| Crystal | Symmetry | Case | Theory | Remark | Computed bandgap energy [eV] | measured |
|---|---|---|---|---|---|---|
| Hf1 O4 Si1 (010) surface | Cmmm | 13.1 Å thick | HSE06@PBE | - | 3.49 | bulk Hf1 O4 Si1 (amorphous): band gap 6.0 eV |
| AgZn3 | P-6m2 | (11-20) surface, 5.7 Å film | PBE | - | 0.00 | bulk Ag0.25Zn0.75 (alloy, P63/mmc): band gap 0 eV (a metal, no gap) |
| β-Si3N4 (0001) surface | P63/m | 4.4 Å thick | HSE06@PBE | - | 2.61 | bulk Si3N4 (amorphous): band gap 5.0 eV (stoichiometric) |
| Ag2HgSiTe4 | I-42m | (100) surface, 6.3 Å film | HSEsol | - | 1.64 | - |
| baddeleyite-type NbNO | P21/c | - | HSE06@PBE | - | 3.05 | NbNO (P21/c): optical gap 2.1 eV (at an unstated temperature, on a film) |
| Ir1 Ni1 Si2 Ti2 | P21/m | - | revPBE | - | 0.00 | - |
| Rb4PdPtC4 | C2/m | (010) surface, 5.3 Å film | HSE06@PBE | - | 1.46 | - |
| zinc-blende SiGe | F-43m | (110) surface, 9.8 Å film, hydrogen-capped | PBE0@PBE | - | 2.32 | Si0.5Ge0.5 (alloy, amorphous): optical gap 1.45 eV (film, hydrogenated a-Si,Ge:H, about 50 at.% Ge, glow discharge, Tauc plot) |
| TiO2 | - | (110) film, about 8 Å thick | RPBE | - | 2.55 | - |
| Cl2 I4 K2 Re1 | I4/mmm | - | AM05 | - | 0.40 | - |
| Bi2 Ca1 Mg2 | - | (11-20)-oriented slab, thickness of about 10 Å, with substitution of the outermost Bi by N | PBE | - | 0.00 | - |
| Al5 Ga1 N6 | P31m | - | HSE06@PBE | - | 5.12 | - |
| alpha-LiFeO2-type LiInO2 (001) surface | - | 7.1 Å thick | HSE06@PBE | - | 2.31 | bulk LiInO2 (tetragonal, I41/amd): band gap 4.0 eV (powder, UV-vis diffuse reflectance) |
| As2 Ba1 Cu2 (100) surface | I4/mmm | 6.3 Å thick | PBEsol | - | 0.00 | - |
| LaB5P | P4mm | (110) surface, 11.9 Å film | revPBE | - | 0.00 | - |
| GaAl4As5 | I-4 | (100) surface, 4.5 Å film | HSE06 | doubtful: the step to a band edge, which was taken from another method's bands, may not hold here | 0.55 | - |
| MgSn2O5 | Cmcm | - | r2SCAN | - | 2.72 | - |
| ordered Na0.625Li0.375F | I4/mmm | - | mBJ | - | 11.05 | - |
| β-Ge3N4 | P63/m | (0001) surface, 6.2 Å film | HSE06@PBE | - | 2.18 | - |
| Ge2 Si4 V1 W2 (010) surface | Fmmm | 15.9 Å thick | PBE | - | 0.00 | - |
| ordered Zr0.5Ti0.5Si | - | (100)-oriented slab, ~10 Å thick, indexed on the ordered crystal's axes | r2SCAN | - | 0.00 | - |
| LaCu2Si2 | I4/mmm | (100) surface, 4.1 Å film | r2SCAN+rVV10 | - | 0.00 | bulk LaCu2Si2 (ThCr2Si2 type, I4/mmm): band gap 0 eV (a metal, no gap) |
| Ga2SeS | - | sheet | HSE03 | - | 2.69 | - |
| Hf1 Se4 Sn1 | C2 | - | HSE06 | - | 1.69 | - |
| Ta1 W1 (100) surface | P2/m | 9.4 Å thick | PBE | - | 0.00 | - |
| Ge2SSe | Pmc21 | sheet, 4 layers | rev-vdW-DF2 | - | 0.78 | bulk Ge2SSe (alloy, Pnma): band gap 1.28 eV (optical absorption) |
| ordered Cd0.4Zn0.6S (11-20) surface | R3m | 5.9 Å thick | PBEsol+D3(BJ) | - | 2.54 | - |
| thortveitite-type In2Ge2O7 (110) surface | - | 10.6 Å thick | HSE06@PBE | - | 3.15 | bulk In2Ge2O7 (C2/m): band gap 4.43 eV |
| As1 S2 Se1 Tl3 | Cm | - | HSE06@PBE | - | 1.25 | - |
| ordered AlP0.5As0.5 | P3m1 | - | PBE+D3 | - | 1.75 | - |
| B1 KI (001) surface | - | 10.8 Å thick | PBE | - | 3.91 | bulk KI (rocksalt, Fm-3m): band gap 6.2 eV |
| Na4ZnCdS4 | I222 | (001) surface, 16.3 Å film | PBEsol | - | 2.13 | - |